Calculated properties

## Au-Cu-Zn compound Au₄Cu₃Zn in C2/m, cadmium-for-copper substitution (next to 8 Au and 4 Zn), 1 out of 12
r2SCAN meta-GGA results
ΔE_sub: 0.0 eV

## elemental tantalum in P6₃/mmc
PET-OMat-S (machine-learned potential) results
cell volume per atom: 19 Å^3/atom
observed: Ta (P-421m): volume = 18.41 Å³/atom (diffraction)

## Ti3MoAl2 in P-3m1, neutral Mo-on-Al antisite, 54-atom cell
r2SCAN meta-GGA results
maximum atomic displacement in the host lattice: 0.240 Å

## Si₇CGe₆ in R3
GFN1-xTB (tight binding) results
theoretical widest gap in the density of states around EF: 0.496 eV
theoretical electronic gap between occupied and empty levels: 0.496 eV

## V-Ni-Ga compound V₄NiGa in Cmmm, (010)-oriented surface, 12.4-Å-thick slab
r²SCAN+SOC results
D(E) averaged from about 0.2 eV below to about 0.2 eV above EF: 1.055 states/eV per atom

## CdGa₄P₄S in Cm, mercury-for-gallium substitution (site 2 of 4), 1 out of 12
DFT (PBEsol) results
ΔE_sub: 1.9 eV

## ordered Hg₀.₅Zn₀.₅S in Pmn2₁, (010)-oriented surface, 8.0-Å-thick slab
Stillinger-Weber (force field) results
surface energy: 0.7 J m⁻²

## TaTi2Si3 in P2/m, neutral Ta vacancy, 36-atom cell, from the pure elements
r2SCAN meta-GGA results
formation energy E_f: 1.7 eV

## Ag₂GeSSe₂ in Cmc2₁, (100)-oriented surface, 18.2-Å-thick slab
vdW-DF3-opt2 results
electron affinity (EA): 5.0 eV

## BaCaCuBiO₅ in P4mm, lanthanum-for-calcium substitution, 1 out of 4
GAM results
D(E) averaged from about 0.4 eV below to about 0.4 eV above EF: 0.244 states/eV per atom
total magnetization of the cell: 0.017 μ_B
largest local magnetic moment (spin contribution): 0.001 μ_B

## barium lanthanum sulfide (Ba₃LaS₄) in P2/c, (010)-oriented surface, 8.7-Å-thick slab
HSE06 hybrid DFT results
remark: doubtful: it includes the strain energy of another functional's geometry
surface energy: 0.6 J m⁻²

## zirconium palladium oxide (ZrPd₂O₆) in P3̄1m, (112̄0)-oriented surface, 7.6-Å-thick slab
r2SCAN meta-GGA results
theoretical energy band gap: 0.2 eV

## Hf2Ge in I4/mcm, Sc substituting for Hf, 1 in 16
SOGGA results
remark: doubtful: it includes the strain energy of another functional's geometry
ΔE_sub: 0.3 eV

## Hf-Ag-Zn compound HfAgZn in P6̄2m, (101̄0)-oriented surface, 13.4-Å-thick slab
HSE06 hybrid DFT results
electron work function: 4.1 eV

## inverse spinel diiron nickel tetraoxide in Imma, cobalt-for-nickel substitution, 1 out of 4
r²SCAN+rVV10 results
total magnetization of the cell: 45 μ_B
largest local magnetic moment (spin contribution): 4.000 μ_B

## Nb3W4Mo in P4mm, (110) surface, 11.2 Å film
HSEsol results
D(E) averaged from about 0.2 eV below to about 0.2 eV above EF: 0.574 states/eV per atom

## uranium ruthenium boride (URuB₄) in Cmmm
PET-MAD-S 1.6 (machine-learned potential) results
cell volume per atom: 10 Å^3/atom

## Ni₅SiAs in P4/mmm
r2SCAN meta-GGA results
a: 3.577 Å
lattice constant c: 6.329 Å
ρ: 8.128 g/cm^3
mean nearest-neighbour distance: 2.370 Å
average bond length from Si to its 12 closest atoms: 2.465 Å

## Pb2CdO2Cl2 in C2/m, sheet, 2 layers
rev-vdW-DF2 results
CBM effective mass: 0.49 m_0

## strontium yttrium selenide (SrY₄Se₅) in C2/m
DFT (PBEsol) results
D(E) averaged from about 0.2 eV below to about 0.2 eV above EF: 0.422 states/eV per atom

## In₅Ga₃Se₇S in P1, neutral native selenium interstitial, 32-atom supercell, referenced to the pure elements
r²SCAN+D3(BJ) results
formation energy E_f: 2.0 eV

## Y-Pt-Au-Zn compound Y₃Pt₂AuZn₃ in P6̄2m, (101̄0)-oriented surface, 12.6-Å-thick slab
r2SCAN meta-GGA results
D(E) averaged from about 0.2 eV below to about 0.2 eV above EF: 0.673 states/eV per atom

## Sb₂Se₂Te in R3̄m, nickel-for-antimony substitution, 1 out of 26
r²SCAN+rVV10 results
a: 4.098 Å
lattice constant c: 29.52 Å
average distance from the dopant site to its 6 nearest neighbors: 2.696 Å
relative change in volume per atom: -1.371 %

## C40 TiSi2 in P6222, (0001) surface, 6.5 Å film
HSE06 hybrid DFT results
D(E) averaged from about 0.2 eV below to about 0.2 eV above EF: 0.544 states/eV per atom